Formula & Space group & Method & Electronic density of states near the Fermi level (within about 0.2 eV) [states/eV per atom] & Average Fermi velocity [10⁵ m/s] & Spin polarization ratio near the Fermi energy [%] & Maximum site-projected spin moment [μ_B] & measured \\
\hline
MnCo$_{3}$ & P2/m, #10 & WC & 1.161 & 2.461 & -51.07 & 2.948 & Co0.75Mn0.25 (alloy, Fm-3m): ordered moment 0.6 μB (for Co, average moment) \\